Calculated properties

- Sc2S3, Se_S center (3-fold site) in a sheet, 1 in 21: DFT (r2SCAN) valence band maximum below the vacuum level 7.33 eV
- TiAuAl, thin film exposing the (11-20) face, about 11 Å thick, with In for the outermost Al: DFT (r2SCAN) near-Fermi-level density of states (DOS, window half-width ≈ 0.2 eV) 0.927 states/eV per atom
- Ta2NbW3Al2 (C2): PET-OMAD-S (machine-learned potential) formation energy -0.10 eV per atom
- Sn3S5Se, Bi_S center (site 2 of 2) in a sheet, 1 in 20: r²SCAN+D3(BJ) (remark: doubtful: it includes the strain energy of another functional's geometry) ΔE_sub 2.60 eV
- MgFeRh4Al2 (P4/mmm), neutral Fe vacancy, 32-atom cell: optB88-vdW near-Fermi-level density of states (DOS, window half-width ≈ 0.4 eV) 0.451 states/eV per atom, spin polarization around the Fermi energy 4.35 %, total spin magnetic moment of the cell 12.22 μB, highest spin magnetic moment among all atomic sites 3.065 μB
- Sn2Ge2SSe7 (P3m1), neutral Va_Se center (site 6 of 7), 36-atom cell: r²SCAN+D3(BJ) mean radial displacement of the defect's first coordination shell (positive outward) 0.027 Å, largest displacement of a host atom 0.569 Å
- cubic spinel ZnGa2O4, Sc_Ga center, 1 in 8: DD-RSH-CAM+SOC calculated largest E_g near the Fermi energy 6.047 eV, calculated occupied-unoccupied gap 6.047 eV
- SrB2C2 (P4/mbm): DFT (PBEsol) calculated band-gap energy 0.00 eV
- FeCo2 (R3m), neutral Co_Fe center (6-fold site), 24-atom cell: DFT (PBEsol) mean radial displacement of the defect's first coordination shell (positive outward) 0.000 Å, largest displacement of a host atom 0.016 Å
- TiPt2Al (P4/mmm): PET-OMat-S (machine-learned potential) (remark: without LO-TO splitting) highest optical phonon frequency at Γ 326 1/cm
- Ti2Mo3S10 (Cm), sheet, 1 layer: DFT (r2SCAN) (remark: doubtful: the gap is so narrow that the bands may be crossed or inverted) calculated min. direct gap 0.062 eV
- L12 Fe3Ga (Pm-3m), Zn_Fe center, 1 in 24: DFT (PBEsol) near-Fermi-level density of states (DOS, window half-width ≈ 0.4 eV) 0.645 states/eV per atom, spin polarization around the Fermi energy -29.19 %, total spin magnetic moment of the cell 51.72 μB, highest spin magnetic moment among all atomic sites 2.348 μB
- Tl2Pd3Se4 (Fmmm), (001) surface, 12.0 Å film: hybrid DFT (HSE06) valence band maximum below the vacuum level 4.97 eV
- Ge2SnSi2C3 (P1): PBEsol+D3(BJ) near-Fermi-level density of states (DOS, window half-width ≈ 0.4 eV) 0.113 states/eV per atom
- Al3PAs2 (C2/m): DFT (PBEsol) θ_D^el 406.5 K
- LaNb2Al4 (I4/mmm), vanadium dopant on a niobium site, 1 in 8: SCAN+rVV10 near-Fermi-level density of states (DOS, window half-width ≈ 0.4 eV) 0.700 states/eV per atom
- MnCo5Ga4 (P4/mmm), (110) surface plane, 6.0 Å film: DFT (PBEsol) average nearest-neighbour interatomic distance 2.405 Å, distance between the top and bottom atomic planes of the slab 4.391 Å, shortest interatomic distance d_min 2.347 Å
- Hf3PtAl3Ge2 (P-62m), (10-10) surface plane, 11.7 Å film: SG4 near-Fermi-level density of states (DOS, window half-width ≈ 0.2 eV) 0.543 states/eV per atom
- MnPdGa2 (P4/mmm): hybrid DFT (HSE06) net magnetization 0.80 μB per atom
- CoO2, Pd substituting for Co in a sheet, 1 in 12: DFT (PBEsol) near-Fermi-level density of states (DOS, window half-width ≈ 0.4 eV) 0.724 states/eV per atom, spin polarization around the Fermi energy -60.57 %, total spin magnetic moment of the cell 10.98 μB, highest spin magnetic moment among all atomic sites 0.757 μB
- LuO2 (C2/m), (010) surface plane, 7.1 Å film: hybrid DFT (HSE06) valence band maximum below the vacuum level 5.21 eV
- CsSn2Br5 (I4/mcm): DFT (PBEsol) atomic volume 33.1 Å3/atom [measured: volume = 34.36 Å³/atom (diffraction)]
- Ni2Se3S (C2/m), sheet, 1 layer: r²SCAN+D3(BJ) valence band maximum below the vacuum level 5.23 eV
- Zr2Rh2In (P4/mbm), neutral In_Rh center, 30-atom cell: DFT (PBEsol) near-Fermi-level density of states (DOS, window half-width ≈ 0.4 eV) 0.609 states/eV per atom
- MgZn3W4N8 (C2/m): evGW0@r²SCAN calculated band-gap energy 0.94 eV
- CdGePAs (Cc), (010) surface plane, 12.4 Å film: DFT (PBEsol) surface energy σ 0.64 J/m2
- V5Au (P2/m): HISS+SOC calculated band-gap energy 0.00 eV
- YAgSeTe (Cmm2), neutral Y vacancy (next to 4 Se and 2 Te), 32-atom cell: BLYP calculated largest E_g near the Fermi energy 0.430 eV, calculated occupied-unoccupied gap 0.000 eV
- Hf4NbC5 (C2/m), Zr_Hf center (site 1 of 2), 1 in 12: HISS near-Fermi-level density of states (DOS, window half-width ≈ 0.4 eV) 0.143 states/eV per atom
- ZrTa2NbN4 (P-6m2): DFT (PBEsol) wavenumber of the lowest-lying optical phonon at the Brillouin zone centre (negative if imaginary) 86.83 1/cm
- LaTiO3 (C2/m), (001) surface plane, 17.5 Å film: MGGAC calculated band-gap energy 0.00 eV [measured: bulk LaTiO3 (orthorhombic perovskite, Pbnm, Pnma): band gap = 0.2 eV]
- PtPd2Cu9 (P4/mmm), neutral Va_Cu center (site 1 of 4), 48-atom cell: r²SCAN+SOC near-Fermi-level density of states (DOS, window half-width ≈ 0.4 eV) 0.413 states/eV per atom